Computed values

With DFT (r2SCAN), we obtain for RbFeB$_3$O$_6$ (P$\bar{1}$) a computed E$_{CBM}$ − E$_{VBM}$ over the mesh k-points only (may exceed the true E$_g$, taken as 0 if below 0.1 eV) of 1.10 eV.
Calculations on rock-salt SnSe with DFT (r2SCAN) yield an average volume per atom of 27.2 Å³ per atom. Experimentally, it has a volume of 27.27 Å³/atom (diffraction).